DFT results

orthorhombic Co5Fe3 (space group Pmm2) | EAM (force field) | lowest ω_opt(Γ) (< 0 if imaginary): 101.9 cm-1
Nb3W3Zn4 (space group Amm2), -1.2% biaxial strain in the (010) plane | GGA-PBE | volume per atom: 15.5 Å³ per atom
Bi3SbTe6, ultrathin sheet, under an in-plane biaxial strain of +0.5% | GGA-PBEsol | valence band maximum below the vacuum level: 5.28 eV
trigonal Al3B3N5P (space group P3m1) | rev-vdW-DF2 | hole effective mass mh* harmonically averaged over directions: 0.381 mₑ
monoclinic HfO8Si2Sn (space group Pm), Pm site ordering, fraction of unlike pairs = 22% | r²SCAN | volume per atom: 10.0 Å³ per atom
trigonal CN2Ta6 (space group P312) | r²SCAN | volume per atom: 13.5 Å³ per atom
rhombohedral N2SiTi (space group R-3m) | GGA-PBE | crystal density: 4.976 g/cm³ | average distance from each atom to its closest neighbor: 1.990 Å | length of lattice vector a: 2.779 Å | cell parameter along the c axis: 15.56 Å | mean Si-site bond distance (CN = 6): 1.907 Å
BaCl2 (space group Fm-3m), on the lattice of SrCl2 | GGA-PBEsol | Poisson's ratio (Voigt–Reuss–Hill average): 0.385 | longitudinal sound velocity vl (polycrystalline): 4.332 km s⁻¹ | aggregate shear-wave velocity VS: 1.877 km s⁻¹ | Debye temperature from elastic constants: 208.9 K
monoclinic GeN4Si2 (space group P21/m), [100], [010] shear strain component = +2.4% | PET-OMat-S+D3(BJ) (machine-learned potential) | strain energy: 1.580 meV per atom | shear stress: 1.895 GPa
HfZrO4 (space group I41/a) | LDA (VWN) | calculated min. direct gap: 4.183 eV
pyrochlore Gd2Mo2O7, -0.5% uniaxial strain parallel to [001] | GGA-PBEsol | net magnetic moment μ: 1.64 Bohr magnetons per atom [measured: unstrained Gd2Mo2O7 (cubic pyrochlore, Fd-3m): saturation moment per atom 1.436 μB (powder, 2.5 K, magnetisation)]
hexagonal GaInO3 (space group P63/mmc) | GGA-PBE | lowest ω_opt(Γ) (< 0 if imaginary): 80.55 cm-1
cubic perovskite O3SnSr | rigid-ion Morse (force field) | lowest ω_opt(Γ) (< 0 if imaginary): 114.3 cm-1
monoclinic Al2As3Ga4P3 (space group Pm) | GGA-PBE | calculated E_gap: 1.28 eV
Mo2SSe3 (space group P-6m2) | MS2 (remark: doubtful: it includes the strain energy of another functional's geometry) | formation energy per atom: -0.73 eV/atom
tetragonal ordered HgS0.5Te0.5 (space group P-4m2), +1% uniaxial strain parallel to [001] | DFT-LDA | volume per atom: 29.1 Å³ per atom